DFT results

- CaCdAsH (P4/mmm), 1 + 1 superlattice: GGA-PBEsol cell volume per atom 19.5 Å³ per atom
- niobium disulphide, freestanding sheet, 2L, θ = 180°, S-over-hollow registry: PBE+D3(BJ) unit cell dimension a 3.303 Å, ⟨d_NN⟩ 2.465 Å, thickness d from the bottommost to the topmost atom 8.942 Å, interlayer separation d (center to center) 5.802 Å
- MoVTeSSe2 (P3m1), 1 + 1 superlattice: rev-vdW-DF2 crystal density 6.199 g/cm3, ⟨d_NN⟩ 2.505 Å, unit cell dimension a 3.327 Å, lattice constant c 12.98 Å, average nearest-neighbor distance around S (CN = 3) 2.438 Å, average nearest-neighbor distance around Te (CN = 3) 2.688 Å
- ordered Mo3Si0.5Ge0.5 (F4_132), superlattice with 2/2 periodicity: DFT-LDA crystal density 9.766 g/cm3, ⟨d_NN⟩ 2.503 Å, unit cell dimension a 9.726 Å, average nearest-neighbor distance around Ge (CN = 12) 2.730 Å, average nearest-neighbor distance around Si (CN = 12) 2.707 Å
- thallous oxide, freestanding sheet, parallel-stacked bilayer, Tl on top of O: PBEsol+D3(BJ) valence band maximum below the vacuum level 4.95 eV
- fcc palladium: MEAM (force field) cell volume per atom 14.7 Å³ per atom; vs experimental value: volume 14.71 Å³/atom (diffraction)
- epsilon-tricobalt nitride: SCAN net spin moment 0.89 μ_B/atom
- KLaTiRuO6 (P4/mmm), superlattice with 2/2 periodicity: GGA-PBEsol formation enthalpy -2.50 eV per atom
- In2Ga2Sb3P (P-42m), 2 + 2 superlattice: r²SCAN formation enthalpy -0.23 eV per atom
- InGaAl2P4 (Pm), superlattice with 2/2 periodicity: GGA-PBEsol average nearest-neighbor distance around Ga (CN = 4) 2.390 Å, average nearest-neighbor distance around In (CN = 4) 2.508 Å
- ScInGaAlO6 (R3), superlattice with 1/1 periodicity: GGA-PBE electron effective mass m* 0.34 m_0
- Ta2CuAgS4 (P3m1), superlattice with 1/1 periodicity: vdW-DF-cx formation enthalpy -0.98 eV per atom
- Ni3Sn2Bi2 (Cm): GGA-PBEsol unit cell dimension a 12.43 Å, b-axis lattice constant 4.108 Å, lattice constant c 5.376 Å, crystal density 10.41 g/cm3, ⟨d_NN⟩ 2.620 Å, β angle of the conventional unit cell 105.1 degrees
- CrFeN2 (P3m1): PET-OMat-S (machine-learned potential) formation enthalpy -0.26 eV per atom
- HfSeS (P3m1), superlattice with 3/3 periodicity: PBE+D3(BJ) cell volume per atom 22.9 Å³ per atom
- LiBiSn2O6 (R3): MACE-MPA-0 (machine-learned potential) bulk elastic modulus 105 GPa